DFT results

DFT-LDA predicts that HfZrTa$_{2}$Te$_{8}$ (No. 10) has a computed bandgap of 0.00 eV.
r2SCAN meta-GGA predicts that ZrGeSi$_{2}$O$_{8}$ (No. 12) (pressurized to 4 GPa) has a computed bandgap of 3.65 eV.
Experimentally, unstrained GeO2 (rutile, P42/mnm) has a band gap of 4.68 eV (10 K, optical absorption). GW (G₀W₀@PBEsol) predicts that GeO$_{2}$ (germanium dioxide) (No. 141) (at the lattice parameters of TiO$_{2}$) has a computed bandgap of 3.38 eV.
r2SCAN meta-GGA gives Zn$_{3}$SSe$_{2}$ (No. 164) a computed bandgap of 0.00 eV.